First-principles data

[MACE-MPA-0+D3(BJ) (machine-learned potential)] SnGe2S5O in P1, #1: atomic volume = 23 Å³/atom
[DFT (PBE)] ordered Sn0.75Si0.25O2 in Cmmm, #65, neutral O vacancy (next to 3 Sn), supercell size: 24 atoms, reference: pure elements: energy of formation = 3.9 eV
[PBEsol+U] half-Heusler ScNiSb(110) surface, t_film = 19.2 Å (remark: doubtful: it includes the strain energy of another functional's geometry): surface energy σ = 1.6 J m-2
[hybrid DFT (HSE06)] ordered PbS0.5Se0.5 in R-3m, #166: theoretical Eg = 0.9 eV [experiment: PbS0.5Se0.5 (alloy, Fm-3m): band gap = 0.33 eV (300 K)]